Calculated properties

lanthanum iridium antimonide LaIrSb (Pnma, #62) by r2SCAN => theoretical E_g 0.00 eV
palladium vanadium fluoride PdVF₇ (Cm, #8) by r²SCAN+U => theoretical E_g 0.90 eV
ordered Sr₀.₅Ca₀.₅S (P4/mmm, #123) by HSE06 => theoretical E_g 3.41 eV
cesium mercury platinum selenide Cs₂HgPt₂Se₄ (Fmmm, #69) by HSE06 => theoretical E_g 1.16 eV
wurtzite-derived ZnSiN₂ by evGW0 => theoretical E_g 5.47 eV
defect chalcopyrite MnGa₂Se₄ by r2SCAN => theoretical E_g 2.06 eV; vs experiment: band gap 2.67 eV (defective chalcopyrite, single crystal, 0 K, temperature-dependent optical absorption)
radium hafnium bromide RaHfBr₆ (R3̄, #148) by r²SCAN+rVV10 => theoretical E_g 3.63 eV
cesium thallium gallium hydride Cs₂TlGaH₄ (Amm2, #38) by HSE06 => theoretical E_g 1.04 eV
Li4Pt3O8 (R-3m) by r2SCAN => theoretical E_g 1.71 eV
zirconium sulfide ZrS₃ (P2₁/m, #11) by HSEsol => theoretical E_g 1.85 eV; vs experiment: band gap 1.91 eV
Mg2SiS4 (I-4) by HSE06 => theoretical E_g 4.03 eV
CsRb₂LuTa₂O₈ (P3̄m1, #164) by HSE06 => theoretical E_g 5.95 eV
LiAlSiS₄ (I222, #23) by HSEsol => theoretical E_g 4.60 eV
Ba₂Zn₃P₂O₂ (I4/mmm, #139) by r²SCAN+rVV10 => theoretical E_g 0.67 eV
Ca₆NiCd₂ intermetallic (Immm, #71) by r2SCAN => theoretical E_g 0.00 eV
PtPo₂I₆ (P1̄, #2) by r²SCAN+rVV10 => theoretical E_g 1.44 eV
lithium titanium oxide Li₂TiO₃ (Fddd, #70) by GW (G₀W₀@r²SCAN) => theoretical E_g 5.21 eV
lutetium silver selenide Lu₅AgSe₈ (C2/m, #12) by r²SCAN+rVV10 => theoretical E_g 1.14 eV
cesium protactinium fluoride Cs₂PaF₇ (P6₃mc, #186) by HSE06 => theoretical E_g 6.66 eV
thallium protactinium sulfide TlPaS₃ (Pm3̄m, #221) by HSE06 => theoretical E_g 2.19 eV
orthorhombic Li₂NiO₂, start: r²SCAN by GW (G₀W₀@r²SCAN) => theoretical E_g 2.92 eV
anti-Ruddlesden-Popper Ca₄Sb₂O by an optimally tuned hybrid with spin-orbit coupling => theoretical E_g 1.68 eV
potassium magnesium chromium fluoride K₂MgCrF₆ (P4/mmm, #123) by HSE06 => theoretical E_g 4.00 eV
KPbNbTcO₆ (P4mm, #99) by r2SCAN => theoretical E_g 0.43 eV
cesium strontium fluoride Cs₂SrF₄ (I4/mmm, #139) by HSE06 => theoretical E_g 7.68 eV
strontium iron oxide Sr₄FeO₅ (Pmmm, #47) by r2SCAN => theoretical E_g 0.60 eV
CuHg₂AsSe₄ (Cm, #8) by HSE06 => theoretical E_g 1.47 eV
double perovskite Na₂LiAlH₆ by PBE => theoretical E_g 2.63 eV
yttrium rhodium arsenide YRhAs (P6̄2m, #189) by r2SCAN => theoretical E_g 0.00 eV
BaCu2Te2 (Pnma) by HSE06 => theoretical E_g 1.28 eV
rhombohedral NiF3 (R-3c) by r2SCAN => theoretical E_g 0.00 eV
Mg₄As₂Te (R3̄m, #166) by r²SCAN+rVV10 => theoretical E_g 1.25 eV